Computed values

[HSE06] orthorhombic Pd2V (space group #71), -1.6% uniaxial strain along [001]: cell volume per atom = 13.9 Å^3/atom; vs measured: unstrained Pd2V (Immm): volume = 14.18 Å³/atom (diffraction)